Simulation summary

trigonal MgCdMn4Te6 in P3m1, #156 / GGA-PBEsol (remark: not the ground state) / elastic stiffness coefficient c44 9.66 GPa / largest atomic spin magnetic moment 4.448 Bohr magnetons / ν (Hill average) 0.370 / polycrystalline longitudinal sound velocity 3.293 km/s / S-wave velocity of the polycrystalline material 1.498 km/s / elastic-constant Debye temperature TD 159.1 K
cubic HfAg2Zn in Fm-3m, #225 / GGA-PBEsol / elastic stiffness coefficient c44 61.61 GPa / intraband plasma frequency ωp (isotropic average) 4.807 eV / direction-averaged ρλ 14.21 10⁻¹⁶ Ω m² / ν (Hill average) 0.413
tetragonal CuIn4AlS8 in P-42m, #111 / HSE06 hybrid DFT / E_f -0.75 eV atom⁻¹
tetragonal PtGaSi in P4/nmm, #129 / SevenNet-0 (machine-learned potential) (remark: doubtful: it relaxed to a cell whose proportions differ from the given one's by over 8%) / elastic stiffness coefficient c44 26.13 GPa / ν (Hill average) 0.422 / polycrystalline longitudinal sound velocity 4.112 km/s / S-wave velocity of the polycrystalline material 1.512 km/s / elastic-constant Debye temperature TD 198.8 K
rock-salt InSe, +3% uniaxial deformation along [001] / r2SCAN-L / electronic density of states near the Fermi level (within about 0.2 eV) 0.447 states/eV per atom / mean carrier speed at the Fermi energy 8.660 10⁵ m/s / strain energy 1.309 meV atom⁻¹ / tension-positive uniaxial stress 0.550 GPa
CaLa3 in P-6m2 / AM05 / lowest zone-centre optic mode frequency (negative when imaginary) 24.90 cm^-1
rhombohedral Cu3VS3Te in R3m, #160 / MS-B86bl / reciprocal of the direction-averaged inverse hole effective mass 0.594 m_0
CuGaSTe in I212121 / GGA-PBEsol / compression modulus 68 GPa
triclinic Y2AlInI8 in P-1, #2 / DFT-LDA / Hill-averaged shear modulus GH 8.43 GPa / aggregate Young's modulus Y (VRH) 21.23 GPa / highest Γ-point phonon frequency of the simulation cell 191.3 cm^-1 / ν (Hill average) 0.258
monoclinic CaGe2O5 / r2SCAN meta-GGA / shortest Ca–X distance (X in the first shell) 2.286 Å / distance from calcium to the furthest atom in its first coordination sphere 2.505 Å
tetragonal CaPtSiGe2 in I4mm, #107 / PET-OMat-S (machine-learned potential) / volume per atom 19.5 Å³/atom
tetragonal TiTa2Mo5 in I4/mmm, #139 / mBEEF / volume per atom 15.8 Å³/atom
tetragonal VMnAs in P4/nmm, #129 / GGA-PBEsol / E_f -0.30 eV atom⁻¹
tetragonal AgIn2AsSe2 in I-4m2, #119 / HSE06 hybrid DFT / calculated Eg 0.57 eV
orthorhombic Ca2MgAsSb in Cmc21, #36 / SevenNet-0 (machine-learned potential) / lowest zone-centre optic mode frequency (negative when imaginary) 46.63 cm^-1
tetragonal Sc3InAlN5 in I4mm, #107 / r2SCAN meta-GGA (remark: without LO-TO splitting) / top zone-centre optical mode 793 cm^-1
hexagonal MnGa2 in P6/mmm, #191 / r2SCAN meta-GGA / E_f 0.00 eV atom⁻¹
Ba2GaSi in Amm2 / GGA-PBEsol (remark: without LO-TO splitting) / top zone-centre optical mode 270 cm^-1
trigonal KLiBe2As2 in P-3m1, #164 / PET-OMAD-S+D3(BJ) (machine-learned potential) (remark: doubtful: it relaxed to a cell whose proportions differ from the given one's by over 8%) / E_f -0.45 eV atom⁻¹
wurtzite InSb in P63mc, +0.75% uniaxial strain along [0001] / GGA-PBEsol / strain energy 0.452 meV atom⁻¹ / tension-positive uniaxial stress 0.558 GPa
CdTe, -1% equibiaxial strain in (111) / GGA-PBEsol / volume per atom 33.8 Å³/atom [lab value: unstrained CdTe (F-43m): volume = 34.01 Å³/atom (diffraction)]
rhombohedral Ca2LaTaO6 in R-3, #148 / MACE-MPA-0 (machine-learned potential) / compression modulus 124 GPa
tetragonal ZrCoNiSi2 in I-4m2, #119 / HSE06 hybrid DFT / electronic density of states near the Fermi level (within about 0.2 eV) 0.242 states/eV per atom / spin polarization P close to the Fermi level 16.74 % / Hill-averaged shear modulus GH 103.7 GPa / aggregate Young's modulus Y (VRH) 259.2 GPa / elastic stiffness coefficient c11 290.7 GPa / elastic stiffness coefficient c12 97.53 GPa
rhombohedral Li2TaBiO6 in R3, #146, +1.5% equibiaxial strain in (0001) / r2SCAN meta-GGA / strain energy 3.390 meV atom⁻¹ / average in-plane normal stress (+ tensile, − compressive) 3.232 GPa
rhombohedral CsRbCdSnCl6 in R3, #146 / HSE06 hybrid DFT / calculated Eg 2.81 eV
trigonal SnGeSi in P3m1, #156, -2% equibiaxial strain in (0001) / GFN1-xTB (tight binding) / strain energy 7.339 meV atom⁻¹ / average in-plane normal stress (+ tensile, − compressive) -2.167 GPa
BaCaMgAu2 in I-4m2 / GGA-PBEsol / compression modulus 45 GPa
orthorhombic SrPdH4 in Immm, #71, +4.5% shear, axes [001] and [100] / HSE06 hybrid DFT / calculated Eg (direct) 3.271 eV / strain energy 0.643 meV atom⁻¹ / shearing stress (τ) 0.371 GPa
tetragonal InPO4 in I-4, #82 / WC / elastic-constant Debye temperature TD 176.5 K
tetragonal HfO2 / PET-OMAD-S (machine-learned potential) / volume per atom 10.9 Å³/atom [lab value: HfO2 (P21/c): volume = 11.53 Å³/atom (diffraction)]
rhombohedral Ga3AlN3P in R3m, #160 / PBEsol on HSE06 bands with spin–orbit coupling / mobility of holes parallel to the basal plane at T = 300 K 96.03 cm²/(V s) / mobility of holes in the c direction at 300 K 32.29 cm²/(V s) / mean in-plane hole mobility at 300 K (plane of strain) 96.03 cm²/(V s) / hole mobility perpendicular to the strained plane at 300 K 32.29 cm²/(V s)
rhombohedral VNb2C2 in R-3m, #166 / GGA-PBEsol / lowest zone-centre optic mode frequency (negative when imaginary) 133.6 cm^-1 / basal-plane resistivity due to electron-phonon scattering at 300 K 18.32 μΩ·cm / phonon-limited electrical resistivity ρc at 300 K 15.46 μΩ·cm / λe-ph 0.367 / electronic mean free path ℓ at 300 K 7.972 nm